Simulation summary

* FeB-type titanium monosilicide: r2SCAN atomic volume 14.8 Å3/atom
* Al3Ga3As2Sb4 (Cm), -0.8% (100) biaxial strain: r2SCAN effective mass of electrons 0.15 m₀
* W2NbS3Se3, free-standing 2D crystal: PBEsol formation energy per atom -0.82 eV/atom
* ordered W0.5Mo0.5 (Amm2), ε_[010] = -0.75%, uniaxial: EAM (force field) atomic volume 15.8 Å3/atom
* La2Si3O9 (P63/m): HSE06@PBE (remark: doubtful) calculated bandgap 6.74 eV
* Zn2MgS2Se (P3m1): HSE06@PBE calculated bandgap 2.87 eV
* FeNi (R-3m): PBEsol magnetic moment 1.54 μ_B/atom; vs measured: FeNi (alloy, Fm-3m): saturation moment per atom = 1.64 μB (magnetic induction)
* Sc2YN3 (Cmcm), ε_[010] = -2.25%, uniaxial: PBE directionally averaged hole effective mass (harmonic mean) 0.351 m₀, E_strained − E_unstrained 1.707 meV per atom, uniaxial stress (tension positive) -1.556 GPa
* kotoite (Mg3B2O6): PBEsol length of lattice vector a 4.503 Å, unit cell dimension b 5.378 Å, cell length c 8.426 Å, mass density 3.101 g/cm3, mean distance to the closest neighbouring atom 1.571 Å, minimum first-shell distance around B 1.382 Å; vs measured: a = 4.497, b = 5.398, c = 8.416 Å (diffraction, on the paper's own axes), density = 3.11 g/cm³ (kotoite)
* GaIn2As3 (P3m1): rSCAN atomic volume 26.6 Å3/atom
* Ni2PtPdCo2 (P3m1), +1.6% [0001] uniaxial strain, lateral dimensions fixed: PBEsol magnetic moment 0.92 μ_B/atom
* MoTi3Si3Ge (Pm), ε_[100] = -1%, uniaxial: LDA calculated bandgap 0.00 eV
* MgSrH4 (P4/mmm): PBE formation energy per atom -0.24 eV/atom
* Ga2AlIn3P3As3 (P31m), 67% unlike-species pairs, P31m ordering: r2SCAN atomic volume 24.2 Å3/atom
* VWS2Se2 (P3m1): rev-vdW-DF2 magnetic moment 0.13 μ_B/atom
* GeTiO4 (P21): PBE ⟨d⟩ from the Ti site to its 4 NNs 1.813 Å
* Sn3La2Na2O10 (I4/mmm): SevenNet-l3i5+D3(BJ) (machine-learned potential) (remark: without LO-TO splitting) maximum zone-center phonon frequency (no LO-TO splitting) 766 cm-1
* Fe4N (tetrairon nitride) (P-43m): PBE (remark: doubtful: it includes the strain energy of another functional's geometry) formation energy per atom 0.32 eV/atom; vs measured: formation enthalpy = -11.1 kJ/mol (cubic, 298 K)
* CdI2 (cadmium iodide), free-standing 2D crystal: r2SCAN calculated bandgap 2.95 eV
* ordered HgS0.5Te0.5 (P3m1): PET-MAD-S 1.6 (machine-learned potential) atomic volume 30.7 Å3/atom
* ordered Hf0.5Zr0.5Se2, free-standing 2D crystal: PBE (remark: doubtful) effective mass of electrons 0.30 m₀
* RbGeI3 (rubidium germanium iodide) (Pm-3m): r2SCAN atomic volume 40.9 Å3/atom; vs measured: volume = 43.07 Å³/atom (diffraction)
* ordered Co2Ge0.5Si0.5 (P-6m2): r2SCAN+rVV10 atomic volume 10.7 Å3/atom
* ordered Sn0.2Si0.8C (Cm), ε_[010] = +1%, uniaxial: PBEsol atomic volume 11.4 Å3/atom
* ZnCoO3 (R-3), +1% [0001] uniaxial strain, lateral dimensions fixed: PBEsol magnetic moment 0.20 μ_B/atom
* Al2ScYN4 (Cmmm), at p = 8 GPa: PBE atomic volume 10.8 Å3/atom
* LiSbSe2 (Cm): LDA ⟨d⟩ from the Sb site to its 4 NNs 2.743 Å
* γ-TaNO: r2SCAN length of lattice vector a 13.09 Å, unit cell dimension b 3.864 Å, cell length c 6.732 Å, mass density 8.639 g/cm3, mean distance to the closest neighbouring atom 1.947 Å, lattice angle β of the conventional cell 107.7 deg; vs measured: a = 12.931, b = 3.874, c = 6.698 Å (powder X-ray diffraction, on the paper's own axes)
* 8H-zinc sulfide: r2SCAN atomic volume 19.5 Å3/atom; vs measured: volume = 19.71 Å³/atom (8-layer polytype, diffraction)
* ZrSiCSn (P3m1): PBEsol N(E) within ~0.4 eV of EF 0.592 states/eV per atom
* ZrNb3O8 (I-42m): MACE-MPA-0 (machine-learned potential) (remark: without LO-TO splitting) maximum zone-center phonon frequency (no LO-TO splitting) 583 cm-1
* PtNbSi (F-43m): PBEsol incompressibility 194 GPa